{"formula": "Al2CuCa2Si3", "sg": "P3m1", "xc": "r²SCAN", "bulk modulus [GPa]": 66}
{"formula": "Ag2SrSiS4", "sg": "I222", "xc": "DD-RSH-CAM with spin-orbit coupling", "calculated band gap [eV]": 2.2, "experiment": "Ag2SrSiS4 (tetragonal Ag2BaGeS4 type, I-42m): band gap 2.08 eV (powder, diffuse reflectance)"}
{"formula": "CsCl-type AlRh", "xc": "r²SCAN", "energy of formation [eV per atom]": -1.2, "experiment": "formation enthalpy -212.7 kJ/mol (powder, direct synthesis calorimetry)"}
{"formula": "Zn2MgCl6", "sg": "C2/c", "xc": "r2SCAN+rVV10", "volume [Å³ per atom]": 23}
{"formula": "GaAs", "sg": "P31m", "xc": "r2SCAN+rVV10", "calculated band gap [eV]": 0.5, "experiment": "GaAs (sphalerite, F-43m): band gap 1.42 eV (298 K)"}
{"formula": "Li4SrCa3Al4N8", "sg": "P1", "xc": "r²SCAN", "electronic permittivity by r2SCAN": 4.86}
{"formula": "Be3GePN5(11-2) surface", "sg": "C2", "xc": "r²SCAN", "remark": "may be polar", "surface energy [J/m²]": 2.8}
{"formula": "SrCa2CuZn2Si3", "sg": "Cmcm", "case": "(011) surface", "xc": "LDA", "surface energy [J/m²]": 1.1}
{"formula": "Al3GaSc2Lu2O12", "sg": "P-1", "xc": "HSE", "remark": "without LO-TO splitting", "top optical phonon [cm⁻¹]": 722}
{"formula": "Au3Nb", "sg": "I4/mmm", "xc": "r²SCAN", "energy of formation [eV per atom]": 0.0}
{"formula": "BaV(BO3)2", "sg": "R-3", "xc": "r2SCAN+U", "volume [Å³ per atom]": 12}
{"formula": "SnVO7P", "sg": "P-1", "xc": "r2SCAN+rVV10", "net moment [μB per atom]": 0.0}